Within rigid-ion Morse (force field), alpha-quartz SiO2 is found to have an elastic Debye temperature θ_D of 550.8 K. Experimentally, it has a Debye temperature of 572 K (α, calorimetric, from low-temperature specific heat).
the barium silver gold antimonide Ba2AgAuSb2 [P-6m2, no. 187] (constrained to the Ba2AgAuBi2 lattice) was studied in revPBE (remark: doubtful), where its D(E) averaged from about 0.2 eV below to about 0.2 eV above E_F equals 0.032 states/eV per atom.
Cs2TeSe2 [Cmc2_1, no. 36] (-0.8% [010] uniaxial strain) was studied in LDA, where its calculated VBM–CBM gap equals 0.65 eV.
Within PBEsol, LiC [P-6m2] (remark: doubtful) is found to have an average volume per atom of 7.7 A^3/atom. Measurements on LiC (Immm) find a volume of 11.99 Å³/atom (diffraction).
Within r2SCAN, the strontium barium hafnium oxide SrBaHf2O6 [P4/mmm, no. 123] (remark: doubtful) is found to have a harmonic average of the effective mass of holes over crystal directions of 1.248 mₑ.
Ti4CoAl7 intermetallic [Imm2, no. 44] (-3% (001) biaxial strain) was studied in SevenNet-l3i5 (machine-learned potential), where its average volume per atom equals 15.0 A^3/atom.
Within SevenNet-0 (machine-learned potential), the lithium titanium oxide Li8TiO6 [R-3, no. 148] is found to have an average volume per atom of 8.5 A^3/atom.
Within PBEsol, Ba3Si6N2O12 [P-3, no. 147] is found to have a harmonic average of the effective mass of holes over crystal directions of 1.827 mₑ.